Compound & Space group & Functional & Result & experimental value \\
\hline
Ta4O7Cl5 & Pmmm & r2SCAN & E_f -2.5 eV atom⁻¹ & - \\
Li3NbS4 & P-43m, #215 & HSE06 & theoretical band gap 3.8 eV & - \\
La2Ni2O5 & I4/mmm & r2SCAN & net magnetization 0.0 Bohr magnetons per atom & - \\
PbFCl-type SrBrF & - & rev-vdW-DF2 & volume per atom 22 Å3/atom & - \\
Ca2VO4 & Cmce, #64 & r²SCAN+U+rVV10 & largest site-resolved magnetic moment 0.76 μB; μ_0M_s 0.00 T; ferromagnetic stabilization energy relative to the lowest competing magnetic order -1 meV per magnetic atom & - \\
GeSiF8 & P-43m & r²SCAN+D4 & E_f -3.0 eV atom⁻¹ & - \\
Li2Hf3O7 & P63, #173 & HSE06 & volume per atom 11 Å3/atom & - \\
LiGe2N3 & Cmc21, #36 & HSE06 & theoretical band gap 4.4 eV & optical gap = 3.9 eV (at room temperature, by diffuse reflectance, on a powder) \\
CO2 & R-3c, #167 & r2SCAN & volume per atom 9 Å3/atom & CO2 (Pa-3): volume = 14.82 Å³/atom (150 K, diffraction) \\
SrHgSn & P63mc & PBE & E_f -0.6 eV atom⁻¹ & - \\
K2MgGeS4 & I-4 & r2SCAN & net magnetization 0.0 Bohr magnetons per atom & - \\
KAc3SnS7 & P63, #173 & r²SCANh & net magnetization 0.0 Bohr magnetons per atom & - \\
Na4CuMn5O10 & P-1, #2 & r2SCAN & theoretical band gap 0.7 eV & - \\
Sc2CuGa3 & P3m1, #156 & r2SCAN & theoretical band gap 0.0 eV & - \\
Li2HgSe2 & P3m1, #156 & r²SCAN+rVV10 & E_f -0.9 eV atom⁻¹ & - \\
Ti6O & C2/m, #12 & PBE & net magnetization 0.0 Bohr magnetons per atom & - \\